First-principles data

1. rutile titanium dioxide (space group No. 136), +1.5% biaxial strain in the (001) plane: Buckingham (force field) (remark: without LO-TO splitting) highest zone-center phonon frequency 827 cm-1; vs measured: unstrained TiO2 (rutile, P42/mnm): highest zone-centre phonon = 826 cm⁻¹ (single crystal, B2g mode)
2. tetragonal SnTiCa₂O₆ (space group No. 87), on the lattice of Sr2TiSnO6: PBEsol (remark: without LO-TO splitting) highest zone-center phonon frequency 738 cm-1
3. cubic Ti₂CaGeO₆ (space group No. 225): CHGNet 0.3.0 (machine-learned potential) (remark: without LO-TO splitting) highest zone-center phonon frequency 935 cm-1
4. tetragonal NaSb (space group No. 123), +2% biaxial strain in the (001) plane: PET-OMat-S (machine-learned potential) (remark: without LO-TO splitting) highest zone-center phonon frequency 166 cm-1
5. hexagonal ZnHgS₂ (space group No. 186), +2.4% uniaxial strain along [11-20], other dimensions held: PBEsol (remark: without LO-TO splitting) highest zone-center phonon frequency 319 cm-1
6. trigonal Hg₈SSe₄Te₃ (space group No. 156): Stillinger-Weber (force field) (remark: without LO-TO splitting) highest zone-center phonon frequency 324 cm-1
7. rhombohedral Co₄SiGe₃ (space group No. 146): PBEsol (remark: without LO-TO splitting) highest zone-center phonon frequency 394 cm-1
8. rhombohedral ZnMg₆Se₇ (space group No. 166): PBEsol (remark: without LO-TO splitting) highest zone-center phonon frequency 330 cm-1
9. ZrHfS₄, two-dimensional crystal, +2.4% uniaxial strain along a shortest lattice vector: PBEsol (remark: without LO-TO splitting) highest zone-center phonon frequency 327 cm-1
10. tetragonal GaIn₂P₃ (space group No. 119), -3% biaxial strain in the (001) plane, other dimensions held: SevenNet-0 (machine-learned potential) (remark: without LO-TO splitting) highest zone-center phonon frequency 356 cm-1
11. cubic Sr₂NaO₆Br (space group No. 225): PBEsol (remark: without LO-TO splitting) highest zone-center phonon frequency 714 cm-1
12. 2H-tungsten diselenide, at 6 GPa: optB86b-vdW (remark: without LO-TO splitting) highest zone-center phonon frequency 313 cm-1; vs measured: WSe2 (P63/mmc) at ambient pressure: highest zone-centre phonon = 310 cm⁻¹ (resonant Raman scattering)